Calculated properties

Crystal  Space group  Method  Remark  Result  experimental value
Rb2CaH4  I4/mmm  r2SCAN  -  a 4.484 Å; c-axis lattice parameter 14.78 Å; density 2.403 g/cc; mean nearest-neighbour (NN) spacing 2.449 Å; minimum first-shell coordination distance d_min of Rb 2.901 Å; longest Rb bond length in the first coordination shell 3.173 Å  a = 4.498, c = 14.829 Å (293 K, neutron powder diffraction)
tetragonal Fe2Co2N  P4/mmm, No. 123  WC  -  mean density of states in a window of roughly ±0.2 eV centred on E_F 0.930 states/eV per atom; spin polarisation near the Fermi level -41.07 %; largest atomic spin magnetic moment 2.281 Bohr magnetons  -
rhombohedral Sn2PbSi  R3m, No. 160  MACE-MPA-0 (machine-learned potential)  -  formation energy 0.21 eV per atom  -
Bi8Se3Te  P3m1  GFN1-xTB (tight binding)  doubtful: it relaxed to a cell whose proportions differ from the given one's by over 8%  lowest Γ-point phonon frequency excluding acoustic modes (imaginary reported as negative) 27.23 cm⁻¹  -